Q: What does r2SCAN give for Sc3N (space group #182)?
A: The cell volume per atom is 18.1 Å³/atom.

Q: What does r2SCAN give for MgMnIr (space group #129)?
A: The B0 is 93 GPa.

Q: What does r2SCAN+rVV10 give for Ag2Bi2O3 (space group #129)?
A: The formation enthalpy is -0.70 eV atom⁻¹.

Task: estimate the r2SCAN+U+rVV10 result for Ni2Fe10O15(SeO3)2 (space group #167).
Answer: calculated bandgap 2.17 eV

Q: What does r2SCAN give for the (201) facet of Zr4V3CrAs4 (space group #11)?
A: The work function Φ is 3.56 eV.

Q: What does r2SCAN give for ScCr2Co (space group Pmma)?
A: The calculated bandgap is 0.00 eV.

As measured, CoS2 (Pa-3) has a volume of 14.16 Å³/atom (295 K, diffraction).
Task: estimate the r2SCAN result for cobalt disulfide (space group #194).
Answer: cell volume per atom 15.5 Å³/atom

Q: What does r2SCAN give for Nb2SiO5 (space group #2)?
A: The density ρ is 5.17 g/cm^3, the decomposition energy ΔEd (compound minus competing phases) is 19 meV per atom and the energy of cohesion is 6.70 eV atom⁻¹.